{"formula": "PdSe2", "sg": "Pa-3", "xc": "DFT-r2SCAN", "calculated VBM–CBM gap [eV]": 0.00, "measured": "PdSe2 (layered pentagonal, Pbca): band gap 0.5 eV (optical transmission and reflection)"}
{"formula": "Ru3Ge4As3", "sg": "Im-3m", "xc": "DFT-HSE06", "calculated VBM–CBM gap [eV]": 0.39}
{"formula": "orthorhombic BiGaO3", "sg": "No. 54", "xc": "DFT-HSE06", "calculated VBM–CBM gap [eV]": 3.15}
{"formula": "BaCeO(O2)2", "sg": "Pmmm", "xc": "DFT-HSE06", "calculated VBM–CBM gap [eV]": 2.39}
{"formula": "monoclinic CsBa2La4Al3Ti2Ta2O22", "sg": "No. 14", "xc": "DFT-r2SCAN", "calculated VBM–CBM gap [eV]": 1.60}
{"formula": "GeSi3C4", "sg": "P-43m", "xc": "DFT-HSE06", "calculated VBM–CBM gap [eV]": 2.43}
{"formula": "rhombohedral BiIn(BO3)2", "sg": "No. 148", "xc": "DFT-HSE06", "calculated VBM–CBM gap [eV]": 4.86}
{"formula": "monoclinic PtCuSi2", "sg": "No. 11", "xc": "DFT-r2SCAN", "calculated VBM–CBM gap [eV]": 0.00}
{"formula": "Eu3(BO3)2", "sg": "C2/c", "xc": "DFT-HSE06", "calculated VBM–CBM gap [eV]": 2.36}
{"formula": "tetragonal NaAlSi2C3", "sg": "No. 131", "xc": "DFT-HSE06", "calculated VBM–CBM gap [eV]": 1.48}
{"formula": "tetragonal PrRh4B4", "sg": "No. 137", "xc": "DFT-r2SCAN", "remark": "4f levels left out", "calculated VBM–CBM gap [eV]": 0.00}
{"formula": "tetragonal copper metasilicate", "sg": "No. 127", "xc": "r2SCAN+U+rVV10", "calculated VBM–CBM gap [eV]": 2.37, "measured": "CuSiO3 (dehydrated dioptase, R-3): band gap 3.52 eV (powder, 300 K, UV-VIS reflectance)"}
{"formula": "monoclinic LaCu2O4", "sg": "No. 15", "xc": "r2SCAN+U+rVV10", "calculated VBM–CBM gap [eV]": 0.42}
{"formula": "Ag2HgSiTe2Se2", "sg": "C2", "xc": "r2SCAN+rVV10", "calculated VBM–CBM gap [eV]": 0.58}
{"formula": "triclinic CuZn19SnGe19N40", "sg": "No. 1", "xc": "DFT-r2SCAN", "calculated VBM–CBM gap [eV]": 0.43}
{"formula": "Na2Sn3GeAs4", "sg": "R3m", "xc": "DFT-HSE06", "calculated VBM–CBM gap [eV]": 0.00}